SevenNet-l3i5 (machine-learned potential) gives NbMo3O8 (C222) an isotropic shear modulus μ (Hill approximation) of 32.08 GPa, an aggregate Young's modulus Y (VRH) of 89.39 GPa, a ν (Hill average) of 0.393, an isotropic aggregate VP of 6.011 km s⁻¹, a polycrystalline transverse sound velocity of 2.521 km s⁻¹ and an elastic Debye temperature θD of 352.7 K.
SevenNet-0 (machine-learned potential) predicts that Nb4Co7Cu (P2/m) has an isotropic shear modulus μ (Hill approximation) of 53.09 GPa and an aggregate Young's modulus Y (VRH) of 146.4 GPa.
PET-OMAD-S (machine-learned potential) predicts that Bi4Sb (No. 139) has an isotropic shear modulus μ (Hill approximation) of 10.71 GPa, an aggregate Young's modulus Y (VRH) of 30.30 GPa, a second-order elastic constant C11 of 65.14 GPa, a second-order elastic constant C12 of 57.46 GPa, a second-order elastic constant C13 of 56.06 GPa and a second-order elastic constant C33 of 64.59 GPa.
PET-OMAD-S (machine-learned potential) predicts that Cd3ZnS3Se (No. 160) has an isotropic shear modulus μ (Hill approximation) of 19.82 GPa, an aggregate Young's modulus Y (VRH) of 53.64 GPa, a second-order elastic constant C11 of 92.34 GPa, a second-order elastic constant C12 of 46.40 GPa, a second-order elastic constant C13 of 42.57 GPa and a second-order elastic constant C33 of 99.84 GPa.
DFT-PBEsol gives GeS (No. 160) an isotropic shear modulus μ (Hill approximation) of 36.87 GPa, an aggregate Young's modulus Y (VRH) of 89.12 GPa, a second-order elastic constant C11 of 123.9 GPa, a second-order elastic constant C12 of 27.64 GPa and a second-order elastic constant C13 of 31.27 GPa.
r²SCAN+D3(BJ) predicts that InTe (No. 194) has an isotropic shear modulus μ (Hill approximation) of 12.82 GPa, an aggregate Young's modulus Y (VRH) of 32.41 GPa, a second-order elastic constant C11 of 54.84 GPa, a second-order elastic constant C12 of 17.46 GPa and a second-order elastic constant C13 of 9.00 GPa.
MACE-MPA-0 (machine-learned potential) gives Co4PtSi10 (No. 12) an isotropic shear modulus μ (Hill approximation) of 50.86 GPa and an aggregate Young's modulus Y (VRH) of 138.8 GPa.
DFT (LDA) predicts that Ge2STe (No. 166) has an isotropic shear modulus μ (Hill approximation) of 50.42 GPa, an aggregate Young's modulus Y (VRH) of 120.4 GPa, a second-order elastic constant C11 of 129.9 GPa, a second-order elastic constant C12 of 29.05 GPa, a second-order elastic constant C13 of 41.71 GPa and a second-order elastic constant C33 of 106.3 GPa.
PET-OMat-S (machine-learned potential) gives Sn2PbSi (Pmm2) an isotropic shear modulus μ (Hill approximation) of 18.55 GPa and an aggregate Young's modulus Y (VRH) of 47.82 GPa.
DFT-PBEsol predicts that rutile-type ZrO2 (No. 136) has an isotropic shear modulus μ (Hill approximation) of 94.74 GPa, an aggregate Young's modulus Y (VRH) of 247.2 GPa, a second-order elastic constant C11 of 254.5 GPa, a second-order elastic constant C12 of 183.1 GPa and a second-order elastic constant C13 of 150.0 GPa. In the lab, ZrO2 (monoclinic, P21/c) shows a shear modulus of 97 GPa (polycrystal, extrapolated to zero porosity). In the lab, ZrO2 (phase not stated) shows a Young's modulus of 200 GPa (ceramic, in tension).
rVV10 gives alpha-SnO an isotropic shear modulus μ (Hill approximation) of 22.21 GPa, an aggregate Young's modulus Y (VRH) of 56.07 GPa, a second-order elastic constant C11 of 89.69 GPa, a second-order elastic constant C12 of 80.37 GPa and a second-order elastic constant C13 of 16.33 GPa.
PET-OMat-S+D3(BJ) (machine-learned potential) gives InS (No. 187) (fixed InSe cell) an isotropic shear modulus μ (Hill approximation) of 10.88 GPa, an aggregate Young's modulus Y (VRH) of 25.81 GPa, a second-order elastic constant C11 of 54.29 GPa, a second-order elastic constant C12 of 13.69 GPa, a second-order elastic constant C13 of 3.35 GPa and a second-order elastic constant C33 of 11.20 GPa.
Stillinger-Weber (force field) gives CdZnTe2 (No. 115) an isotropic shear modulus μ (Hill approximation) of 19.91 GPa, an aggregate Young's modulus Y (VRH) of 52.41 GPa, a second-order elastic constant C11 of 81.92 GPa, a second-order elastic constant C12 of 28.25 GPa, a second-order elastic constant C13 of 35.47 GPa and a second-order elastic constant C33 of 66.72 GPa.
PBE+D3(BJ) predicts that TiSTe (No. 186) has an isotropic shear modulus μ (Hill approximation) of 13.69 GPa, an aggregate Young's modulus Y (VRH) of 36.63 GPa, a second-order elastic constant C11 of 79.64 GPa, a second-order elastic constant C12 of 43.13 GPa, a second-order elastic constant C13 of 16.19 GPa and a second-order elastic constant C33 of 49.12 GPa.
MACE-MPA-0 (machine-learned potential) gives ZrSi3O8 (No. 65) an isotropic shear modulus μ (Hill approximation) of 155.7 GPa, an aggregate Young's modulus Y (VRH) of 385.4 GPa, a ν (Hill average) of 0.238, an isotropic aggregate VP of 9.973 km s⁻¹, a polycrystalline transverse sound velocity of 5.850 km s⁻¹ and an elastic Debye temperature θD of 920.4 K.
PET-OMat-S (machine-learned potential) predicts that Ca2LaFeO6 (No. 148) has an isotropic shear modulus μ (Hill approximation) of 47.10 GPa, an aggregate Young's modulus Y (VRH) of 122.6 GPa, a second-order elastic constant C11 of 199.1 GPa, a second-order elastic constant C12 of 85.73 GPa, a second-order elastic constant C13 of 50.03 GPa and a second-order elastic constant C33 of 167.8 GPa.
MACE-MPA-0+D3(BJ) (machine-learned potential) gives YLuSi2O7 (No. 5) an isotropic shear modulus μ (Hill approximation) of 63.53 GPa, an aggregate Young's modulus Y (VRH) of 166.2 GPa, a ν (Hill average) of 0.308, an isotropic aggregate VP of 6.712 km s⁻¹, a polycrystalline transverse sound velocity of 3.536 km s⁻¹ and an elastic Debye temperature θD of 502.7 K.
PET-OMAD-S (machine-learned potential) gives CsCl-type YZn an isotropic shear modulus μ (Hill approximation) of 30.30 GPa, an aggregate Young's modulus Y (VRH) of 77.68 GPa, a second-order elastic constant C11 of 83.12 GPa, a second-order elastic constant C12 of 47.38 GPa, a second-order elastic constant C44 of 43.17 GPa and a ν (Hill average) of 0.282. In the lab, it shows a C11 of 99.7 GPa (single crystal, single-crystal measurement), a C12 of 46.5 GPa (single crystal, single-crystal measurement) and a C44 of 47.3 GPa (single crystal, single-crystal measurement).
DFT-PBEsol predicts that BaSnS2 (No. 166) has an isotropic shear modulus μ (Hill approximation) of 26.14 GPa, an aggregate Young's modulus Y (VRH) of 67.33 GPa, a second-order elastic constant C11 of 83.33 GPa, a second-order elastic constant C12 of 29.15 GPa and a second-order elastic constant C13 of 43.47 GPa.
PET-MAD-S 1.6 (machine-learned potential) predicts that InAl2AsP2 (No. 8) has an isotropic shear modulus μ (Hill approximation) of 38.35 GPa, an aggregate Young's modulus Y (VRH) of 97.16 GPa, a ν (Hill average) of 0.267, a hardness (Vickers, empirical estimate) of 5.790 GPa, an isotropic aggregate VP of 5.714 km s⁻¹ and a polycrystalline transverse sound velocity of 3.223 km s⁻¹.
PET-MAD-S 1.6 (machine-learned potential) gives Cs4ClBr3 (No. 65) an isotropic shear modulus μ (Hill approximation) of 9.84 GPa and an aggregate Young's modulus Y (VRH) of 24.02 GPa.
PET-OMAD-S (machine-learned potential) predicts that Li2AgGe (Fm-3m) has an isotropic shear modulus μ (Hill approximation) of 18.48 GPa, an aggregate Young's modulus Y (VRH) of 49.52 GPa, a second-order elastic constant C11 of 53.92 GPa, a second-order elastic constant C12 of 50.35 GPa, a second-order elastic constant C44 of 53.32 GPa and a ν (Hill average) of 0.340.
PET-OMAD-S (machine-learned potential) gives In7As6Sb (No. 119) an isotropic shear modulus μ (Hill approximation) of 23.74 GPa, an aggregate Young's modulus Y (VRH) of 61.55 GPa, a second-order elastic constant C11 of 86.81 GPa, a second-order elastic constant C12 of 23.69 GPa, a second-order elastic constant C13 of 40.52 GPa and a second-order elastic constant C33 of 70.44 GPa.
SevenNet-0 (machine-learned potential) gives Cu2AlGaO4 (No. 164) an isotropic shear modulus μ (Hill approximation) of 56.79 GPa, an aggregate Young's modulus Y (VRH) of 152.8 GPa, a second-order elastic constant C11 of 237.3 GPa, a second-order elastic constant C12 of 86.62 GPa, a second-order elastic constant C13 of 103.2 GPa and a second-order elastic constant C33 of 507.8 GPa.